Simulation summary

aluminium nitride (AlN) (P6̄m2), at 3 GPa | PW91 | relative enthalpy (H − H_wurtzite) 806.6 meV per atom
barium monogermanide (BaGe) (Cmcm), +1% uniaxial strain along [001] | PBEsol | a 4.996 Å | unit-cell parameter b 11.99 Å | c lattice constant 4.290 Å | ρ_calc 5.427 g/cm³ | ⟨d_NN⟩ 3.024 Å | minimum first-shell distance around Ge 2.635 Å; vs expt.: BaGe (Cmcm): a = 5.057, b = 11.942, c = 4.299 Å (on the paper's own axes)
Cs4TlF5 (C2/m) | PBE (remark: doubtful) | m_e* 1.10 m0
AgSbSe2 (P3m1) | PBEsol | calculated bandgap energy 0.55 eV; vs expt.: AgSbSe2 (Fm-3m): band gap = 0.58 eV (298 K)
AgPb4O4Cl (P4/n), -0.75% biaxial strain in the (001) plane | rev-vdW-DF2 | E(ε) − E(0) 0.633 meV per atom | half-trace of the in-plane stress tensor (compression negative) -0.438 GPa
rutile hafnium dioxide (P4₂/mnm), +0.8% biaxial strain in the (001) plane | PBEsol | a 4.849 Å | c lattice constant 3.182 Å | ρ_calc 9.341 g/cm³ | ⟨d_NN⟩ 2.079 Å | minimum first-shell distance around O 2.079 Å | maximum distance from O to its first-shell neighbors 2.091 Å; vs expt.: unstrained HfO2 (phase not stated): density = 10.2 g/cm³
ordered Hf₀.₅Ti₀.₅O₂ (Pmmn), at 15 GPa | PBE | atomic volume 9.9 Å³/atom
lithium indate (LiInO₂) (R3̄m) | PBEsol | bulk modulus B_0 102 GPa
Mo1 Nb3 W2 (P3m1), +1.6% uniaxial strain along [11-20] | WC | D(E) averaged from about 0.2 eV below to about 0.2 eV above E_F 0.654 states/eV per atom
B1 Fe1 Ni1 (Fmmm), -3% biaxial strain in the (010) plane | PBE | maximum distance from Ni to its first-shell neighbors 2.697 Å | lattice strain Δd/d_0 of the (010) planes 2.441 %
In4TeSeS2 (P3m1) | PBE+D3 | ΔE_f -0.49 eV/atom
ordered K₀.₅Na₀.₅Cl (P3̄m1), +1.5% biaxial strain in the (0001) plane, other dimensions held | GW (G0W0 from PBE) | calculated direct band gap 7.751 eV